First-principles data

InN | PET-MAD-S 1.6 (machine-learned potential) | enthalpy of formation -0.13 eV atom⁻¹; vs experiment: formation enthalpy = -4.8 kcal/mol (298 K)
EuLiP (No. 62) | PBE+U | unit-cell edge length a 7.360 Å | b lattice parameter 4.351 Å | c 7.917 Å
RbMnVO4 (R-3) | DFT (r2SCAN) | net spin moment 0.00 μB per atom
Mo2S8SnTi (No. 12), +0.8% isotropic strain within the (001) plane | DFT (r2SCAN) | cell volume per atom 20.8 Å³/atom
InGa2AlSb4 (Cm) | DFT (LDA) | min. optical phonon freq. at Γ (imag. as negative) 37.20 cm-1
wolframite NiO4W, +0.75% isotropic strain within the (001) plane | DFT (r2SCAN) | cell volume per atom 10.7 Å³/atom; vs experiment: unstrained NiO4W (P2/c): volume = 10.65 Å³/atom (diffraction)
PdSnTh (No. 216) | SCAN | computed minimum direct energy gap 0.742 eV
MoN (No. 194), -3% isotropic strain within the (0001) plane | DFT (PBE) | out-of-plane strain normal to (0001) 1.740 %
AuCu2In2 (No. 156), +1% isotropic strain within the (10-10) plane | PET-OMAD-S (machine-learned potential) | cell volume per atom 17.7 Å³/atom
ZrMoO5 (I4mm), at 12 GPa | DFT (LDA) (remark: doubtful) | hole effective mass (harmonic mean over directions) 1.631 m₀
Ge4C (I-4m2) | GFN1-xTB (tight binding) | min. optical phonon freq. at Γ (imag. as negative) 45.11 cm-1
MnCoPb (F-43m) | MACE-MPA-0 (machine-learned potential) | enthalpy of formation 0.76 eV atom⁻¹
BaSi2 (No. 166), in the CaSi2 lattice | DFT (r2SCAN) (remark: doubtful: the cells may differ in a second way, such as a distortion that only some of them made, so their differences needn't come from the stated change) | density of states N(E) averaged over approximately E_F ± 0.2 eV 0.227 states/eV per atom
NbW2S6, sheet | MS2 | vacuum work function 5.88 eV
BFe (No. 141) | revTPSS | density of states N(E) averaged over approximately E_F ± 0.2 eV 0.594 states/eV per atom | degree of spin polarisation around E_F -63.32 % | largest local magnetic moment (spin contribution) 1.417 μB; vs experiment: BFe (Pnma): ordered moment = 1.1 μB (for Fe, 4 K, magnetisation)
CdMgO4Zn2 (No. 156) | SevenNet-0 (machine-learned potential) | cell volume per atom 13.4 Å³/atom
Al3AsPSb (No. 44), in the Ga3PAsSb lattice | DFT (PBE) | computed minimum direct energy gap 1.128 eV
Si-III, at 3 GPa | DFT (PBEsol) | cell volume per atom 17.6 Å³/atom; vs experiment: Si (Ia-3) at ambient pressure: volume = 18.26 Å³/atom (diffraction)
WMoSi4 (P2), +1.6% biaxial strain in the (010) plane, other dimensions held | SevenNet-0 (machine-learned potential) | strain energy 9.451 meV per atom | mean in-plane normal stress in the tension-positive convention 6.648 GPa
ordered Sc0.8Ga0.2N (No. 166) | SevenNet-l3i5+D3(BJ) (machine-learned potential) | enthalpy of formation -1.73 eV atom⁻¹
Ni, +1.5% isotropic strain within the (001) plane | SevenNet-0 (machine-learned potential) | strain energy 3.222 meV per atom | mean in-plane normal stress in the tension-positive convention 3.031 GPa
triclinic CaGe2O5, uniaxial [010] strain of -1.5% | DFT (r2SCAN) | hole effective mass (harmonic mean over directions) 2.889 m₀
BaCo2Bi2O (P4/mmm), -1.5% biaxial strain in the (001) plane | DFT (PBE) | unit-cell edge length a 3.777 Å | c 9.427 Å | ρ_calc 8.509 g/cm^3 | mean nearest-neighbour distance 2.517 Å | minimum first-shell distance around Co 1.889 Å | longest Co–neighbour distance in the first coordination sphere 1.889 Å
AgCa (No. 63) | PBE+D3(BJ) (remark: doubtful) | Fermi-surface average of v_F 5.426 10⁵ m/s